First-principles data

Interstitial Na in Cu2CdGeTe3Se in Cm was studied in the study of a defect (r2SCAN+rVV10, against HSE06's band edges), where its defect formation energy E_f (EF at midgap, most favorable chemical potentials) equals 1.25 eV and its energy to form the interstitial from its elemental reservoir at a mid-gap Fermi level equals -0.69 eV. MoO₆Sn₂(211) in P4₂/mnm, No. 136 was studied in r2SCAN, where its γ_surf equals 0.83 J/m^2. alpha-CsO₄Re was studied in TASK, where its calculated difference between the minimum direct gap and the fundamental gap with the TASK functional equals 0.00 eV. Within RPBE, LaNi₂Si₂(103) in I4/mmm, No. 139 is found to have an E_ads(H) from RPBE of -0.36 eV, a ΔE_CO* (RPBE) of -1.19 eV and an E_ads(H) − E_ads(CO) (RPBE) of 0.83 eV. Measurements on GdNbO4 (C2/c) find a bulk modulus of 164 GPa (powder, high-pressure X-ray diffraction). M-GdNbO₄ was studied in r2SCAN, where its bulk modulus K equals 144 GPa. Within r2SCAN, from the elastic constants, BeNb₃₆O₉₆Sr₅ in Pm, No. 6 is found to have a longitudinal sound velocity vl (polycrystalline average) of 6.97 km/s, a S-wave velocity VS of the polycrystalline aggregate of 3.80 km/s and a Debye temperature (TD) derived from the elastic tensor of 534 K. The (100) surface of KAlSi3O8 in P-1 was studied in r2SCAN, where its γ_surf equals 1.09 J/m^2. Within r2SCAN, Hf₂Pd₃Zn(0001) in P3̄m1, No. 164 is found to have a r2SCAN energy change on adsorption of H₂S without dissociation of -0.67 eV. The (22-1) surface of Hg2CdS3 in Cc was studied in r2SCAN+rVV10, where its γ_surf equals 0.48 J/m^2. CaCu₃Pd₂(101̄1) in P6/mmm, No. 191 was studied in r2SCAN, where its γ_surf equals 1.48 J/m^2. Al₂Ca₄O₁₁Si₂ in C2, No. 5 was studied in r2SCAN+U ΔSCF, scaled to measurement, where its estimated lowest 4f→5d absorption energy of Ce³⁺ equals 3.92 eV. IrThY₂(010) in Pnma, No. 62 was studied in r2SCAN, where its electron work function equals 2.83 eV. Within r2SCAN, Mo₃N₂ in Immm, No. 71 is found to have a V/N of 11.1 Å3/atom. Within HSE06, F₄₈GaNa₈Ni₈Tl₇ in P312, No. 149 is found to have a calculated band-gap energy of 4.04 eV. Within r2SCAN, Pt₂SnY(112̄0) in P6₃/mmc, No. 194 is found to have a γ_surf of 1.34 J/m^2. Experimentally, GaN (P63mc) has a band gap of 3.39 eV (wurtzite, 298 K). wurtzite GaN (atoms: as cut, against: CdTe) was studied in G₀W₀@r2SCAN, where its calculated Eg (G0W0) equals 3.51 eV. La₃₆Mo₅O₇₂W in P1̄, No. 2 was studied in HSE06, where its calculated band gap including spin-orbit coupling equals 3.70 eV. Within r2SCAN, O₈Pb₆Si in P6₃mc, No. 186 is found to have a self-trapped hole (STH) level above Ev of 0.91 eV and a hole self-trapping energy of 0.332 eV. Ba(N3)2 in P21/m was studied in r2SCAN+rVV10, where its magnetic moment per atom equals 0.00 Bohr magnetons per atom. AgO₃Ta in C2/m, No. 12 was studied in HSE06, where its calculated band-gap energy equals 3.23 eV. Experimentally, Ge3U (Pm-3m) has a formation enthalpy of -25.5 kcal/mol, or -0.276 eV/atom (298 K). AuCu3-type Ge₃U was studied in r2SCAN+rVV10, where its enthalpy of formation equals -0.33 eV per atom. Within r2SCAN, KLiS in P4/nmm, No. 129 is found to have a bulk modulus K of 31 GPa. Within r2SCAN, Ga₂S₄Zn in P4̄2m, No. 111 is found to have a shear modulus of 35 GPa and a Young's modulus (Y) of 87 GPa. YIn(AsO4)2 in I-4m2 was studied in r2SCAN, where its r2SCAN electronic dielectric constant equals 3.55.